Computed values

optB86b-vdW gives orthorhombic Cs2Ba3(P2O7)2 (P212121, orthorhombic) a lattice constant a of 9.004 Å, a lattice constant b of 9.554 Å and a lattice constant c of 18.757 Å. When Cs2Ba3(P2O7)2 (P212121) is measured, a = 9.017, b = 9.606, c = 18.689 Å (296 K, diffraction, on the paper's own axes). HSE predicts that cubic NbN (Fm-3m, cubic) has an isotropic shear modulus of 153 GPa, an isotropic Young's modulus of 399 GPa, an isotropic Poisson's ratio of 0.308, an elastic constant C11 of 769 GPa, an elastic constant C12 of 136 GPa and an elastic constant C13 of 136 GPa. In experiments on NbN (Fm-3m), the shear modulus is 165 GPa (Voigt average of elastic constants measured by neutron scattering), the Young's modulus is 400 GPa (sound velocity), the Poisson's ratio is 0.26 (sound velocity), the C11 is 608 GPa (295 K, neutron scattering) and the C12 is 134 GPa (295 K, neutron scattering). HSEsol gives B2 ZrCo a net magnetic moment of 0.5 μB per atom. LAK gives orthorhombic BiO(IO3) (Pca21, orthorhombic) a formation energy of -0.9 eV per atom.